Computed values

According to DFT-PBE, Ce2 S5 Sn1 [Pbam] (+1% (100) biaxial strain) has a magnetic moment of 0.18 μB per atom.
According to DFT-PBEsol, Pr2TiCoO6 [Fm-3m] has a magnetic moment of 0.41 μB per atom.
At the DFT-PBEsol level, gamma′-Fe4C [Pm-3m] (spins ferromagnetic) shows a magnetic moment of 1.64 μB per atom.
At the DFT (LDA) level, Ba2TiVO6 [P4/mmm] shows a magnetic moment of 0.06 μB per atom.
At the DFT-PBE level, an atomically thin sheet of Cu1 F2 shows a magnetic moment of 0.33 μB per atom.
According to DFT (LDA), Hf1 O8 Ti2 V1 [Cmmm] (-1.6% (010) biaxial strain) has a magnetic moment of 0.08 μB per atom.
At the PBE+U level, Au2 Ca4 Gd1 [P1̄] shows a magnetic moment of 0.00 μB per atom.
At the PBE+U level, Ca2 Cr1 O6 Sb1 [P2₁/m] shows a magnetic moment of 0.00 μB per atom. When Ca2 Cr1 O6 Sb1 (P21/c) is measured, the saturation moment per atom is 0.235 μB (polycrystal, 2 K, magnetization).
At the DFT-PBE level, Co2 Pd1 [I4/mmm] shows a magnetic moment of 1.26 μB per atom.
At the DFT (r2SCAN) level, Mn2 O6 Sn1 Ti1 [R3] shows a magnetic moment of 0.00 μB per atom.
At the DFT-PBE level, As2 Cl2 Sb1 V1 [P6̄m2] shows a magnetic moment of 0.12 μB per atom.
At the DFT (r2SCAN) level, As1 Fe1 Na1 [P4/nmm] (-3% (001) biaxial strain) shows a magnetic moment of 0.00 μB per atom.